We ran r²SCAN+rVV10 on PuCsSeF2 (Cmcm) and found that its local magnetic moment on Pu is 4.20 Bohr magnetons and its local magnetic moment on Se is -0.08 Bohr magnetons.
When Al3CoZr2 (P63/mmc) is calculated with r2SCAN, the local magnetic moment on Zr is 0.46 Bohr magnetons and the local magnetic moment on Co is 1.24 Bohr magnetons.
We ran r²SCAN+U on CrCaO3 (P-1) and found that its local magnetic moment on Cr is 1.73 Bohr magnetons. Experiment gives CrCaO3 (perovskite, Pnma) an ordered moment of 1.2 μB (for Cr, quoted experimental value).
When ZnCr4GeC2 (P-6m2) is calculated with r2SCAN, the local magnetic moment on Zn is -0.04 Bohr magnetons and the local magnetic moment on Ge is 0.11 Bohr magnetons.
We ran r2SCAN on CrMo6W5 (Immm) and found that its local magnetic moment on Cr is 1.08 Bohr magnetons.
We ran r2SCAN on Hf2ULi2Se6 (C2/m) and found that its local magnetic moment on U is 2.47 Bohr magnetons and its local magnetic moment on Hf is 0.15 Bohr magnetons.
We ran r²SCAN+U on TiFeSr2O6 (P4/mmm) and found that its local magnetic moment on Fe is 3.48 Bohr magnetons.
We ran r2SCAN on PtNi14Mo (Amm2) and found that its local magnetic moment on Mo is -0.08 Bohr magnetons and its local magnetic moment on Pt is 0.13 Bohr magnetons.